## WZ aluminum arsenide, +2% uniaxial strain along [0001]
PBE0@PBE results
calculated lowest direct band-gap energy E_dir: 3.178 eV
experimental value: unstrained AlAs (F-43m): smallest direct gap 3.02 eV (298 K, at zone centre)

## SnTiPb2O6 (space group Pmm2)
HSE results
calculated lowest direct band-gap energy E_dir: 3.392 eV

## Al4NPAs2 (space group P-4m2)
HSE results
calculated lowest direct band-gap energy E_dir: 1.451 eV

## C20H10Cl8O4 (space group P-1)
DD-PBE0 results
calculated lowest direct band-gap energy E_dir: 4.319 eV

## NbRb3O8 (space group I-42m)
GW (G₀W₀@HSE06) results
calculated lowest direct band-gap energy E_dir: 6.458 eV

## HRhS2 (space group Pmn21), -0.8% biaxial strain in the (010) plane
HSE06+D3 results
calculated lowest direct band-gap energy E_dir: 1.735 eV
strain-induced change in total energy: 0.886 meV per atom
mean in-plane stress (negative in compression): -1.618 GPa

## NbScCaRaO6 (space group F-43m)
RS-DDH results
calculated lowest direct band-gap energy E_dir: 4.614 eV

## Ga2InScO6 (space group Imm2)
HSE results
calculated lowest direct band-gap energy E_dir: 4.161 eV

## Cd2BaP2 (space group P-3m1), +1.5% biaxial strain in the (11-20) plane
TPSS results
calculated lowest direct band-gap energy E_dir: 0.693 eV
experimental value: unstrained Cd2BaP2 (P-3m1): band gap 1.51 eV (extrapolated with Varshni's formula, for 0 K, by photoluminescence)

## AlSiSbN4 (space group R3)
DD-RSH-CAM results
calculated lowest direct band-gap energy E_dir: 4.241 eV

## Ag2HgSiSe2Te2 (space group Pm), -3.6% uniaxial strain along [001], other dimensions held
HSE results
calculated lowest direct band-gap energy E_dir: 0.658 eV

## hexagonal diamond silicon (space group P63/mmc), -1.2% biaxial strain in the (11-20) plane
r²SCAN results
calculated lowest direct band-gap energy E_dir: 1.217 eV
experimental value: unstrained Si (diamond, Fd-3m): smallest direct gap 3.4 eV (approximate)